orthorhombic Ba3Ti2SnO9 (barium titanium tin oxide) [Cmmm, no. 65] (uniaxial [100] strain of +1.2%) was studied in r²SCAN+D3(BJ)-ATM, where its volume equals 13 A^3/atom. Within PET-OMat-S (machine-learned potential), MgZn5S6 [Cm] is found to have a volume of 21 A^3/atom. Within PBEsol, orthorhombic intermetallic Au3CuSn4 [Pmma, no. 51] is found to have a volume of 22 A^3/atom. Within PET-OMAD-S+D3(BJ) (machine-learned potential), orthorhombic SeI [Aea2, no. 41] (remark: doubtful: it relaxed to a cell whose proportions differ from the given one's by over 8%) is found to have a volume of 29 A^3/atom. Experimentally, MgSO4 (Cmcm) has a volume of 11.03 Å³/atom (300 K, diffraction). Within r2SCAN, α-MgSO4 is found to have a volume of 11 A^3/atom. cubic Ba2AgSb (barium silver antimonide) [Fm-3m, no. 225] (+1% biaxial strain parallel to (110)) was studied in MACE-MPA-0 (machine-learned potential), where its volume equals 38 A^3/atom. When Sb2Te3 (R-3m) is measured, the volume is 31.97 Å³/atom (302 K, diffraction). rhombohedral Sb2Te3 [R-3m, no. 166] was studied in PBE+D3(BJ), where its volume equals 31 A^3/atom. Experiment gives Ni (Fm-3m) a volume of 10.94 Å³/atom (293 K, diffraction). Within RPBE, fcc Ni (FM) is found to have a volume of 11 A^3/atom. Fe3SeO6 [R3] was studied in r2SCAN, where its volume equals 11 A^3/atom. When unstrained HfN (Fm-3m) is measured, the volume is 11.53 Å³/atom (diffraction). Within PET-MAD-S 1.6 (machine-learned potential), cubic HfN (hafnium nitride) [F-43m, no. 216] (-1.2% biaxial strain parallel to (001)) is found to have a volume of 15 A^3/atom. In the lab, In2S3 (R-3c) shows a volume of 21.83 Å³/atom (diffraction). Within PBE+D3(BJ), In2S3 [Cc] is found to have a volume of 25 A^3/atom. In experiments on unstrained SiO2 (P3221), the volume is 12.55 Å³/atom (diffraction). Within AM05, α-quartz SiO2 [P3221, no. 154] (uniaxial [1-100] strain of +1%) is found to have a volume of 14 A^3/atom. Within rev-vdW-DF2, hexagonal SnReSe4 (tin rhenium selenide) [P-6m2, no. 187] (+0.8% biaxial strain parallel to (0001)) is found to have a volume of 23 A^3/atom. When unstrained MgI2 (P-3m1) is measured, the volume is 34.18 Å³/atom (150 K, diffraction). Within vdW-DF2, CdI2-type MgI2 [P-3m1] (+2.4% biaxial strain in the (0001) plane) is found to have a volume of 37 A^3/atom. Within SevenNet-l3i5 (machine-learned potential), monoclinic Hf2Ta3WC6 (hafnium tantalum tungsten carbide) [C2, no. 5] (uniaxial [100] strain of -1%) is found to have a volume of 12 A^3/atom. rhombohedral Mg2AsBr [R3m, no. 160] was studied in LDA, where its volume equals 28 A^3/atom. Experiment gives unstrained TaN (P-6m2) a volume of 10.78 Å³/atom (diffraction). θ-TaN (uniaxial [0001] strain of +1.2%) was studied in PBE, where its volume equals 11 A^3/atom. Within EAM (force field), Fe12Pt3Pd [I4/mmm] (-1% uniaxial strain along [001]) is found to have a volume of 12 A^3/atom. trigonal ScGaN2 (scandium gallium nitride) [P-3m1, no. 164] was studied in MACE-MPA-0 (machine-learned potential), where its volume equals 11 A^3/atom. Experimentally, ZnO (P63mc) has a volume of 11.90 Å³/atom (298 K, diffraction). ZnO [F-43m] was studied in LDA, where its volume equals 11 A^3/atom. Within PBE, rhombohedral InGaAl2Se6 (indium gallium aluminum selenide) [R3, no. 146] is found to have a volume of 23 A^3/atom. SrCaVO4 [I4mm] was studied in PET-OMat-S (machine-learned potential), where its volume equals 13 A^3/atom. MgZnO2 [R3m] was studied in r²SCAN+rVV10, where its volume equals 12 A^3/atom. Measurements on unstrained MoO2 (P42/mnm) find a volume of 11.02 Å³/atom (diffraction). Within PBE, rutile MoO2 (uniaxial [110] strain of -3%) is found to have a volume of 11 A^3/atom. Mn3Co3Sn2 [Amm2] (-1% biaxial strain in the (001) plane) was studied in r2SCAN (remark: doubtful), where its volume equals 15 A^3/atom. Within MACE-MPA-0 (machine-learned potential), hexagonal Co3Ti3GeSi2 [P-62m, no. 189] is found to have a volume of 13 A^3/atom. Within PET-OMat-S (machine-learned potential), tetragonal SnMn6GeC2 [P4/mmm, no. 123] (-4.5% biaxial strain parallel to (001)) is found to have a volume of 11 A^3/atom. monoclinic WMoN2 (tungsten molybdenum nitride) [Cc, no. 9] (-2% biaxial strain parallel to (001)) was studied in SevenNet-0 (machine-learned potential), where its volume equals 10 A^3/atom. VGeSi [I4mm] was studied in SevenNet-0 (machine-learned potential), where its volume equals 14 A^3/atom. orthorhombic BaHfInSi2 (barium hafnium indium silicide) [Cmmm, no. 65] was studied in PBE, where its volume equals 25 A^3/atom. Experimentally, AlCu (C2/m) has a volume of 14.03 Å³/atom (diffraction). rhombohedral intermetallic AlCu [R-3m, no. 166] was studied in PBE, where its volume equals 14 A^3/atom. monoclinic LaAsTe3 [P21/m, no. 11] was studied in PET-MAD-S 1.6 (machine-learned potential), where its volume equals 31 A^3/atom.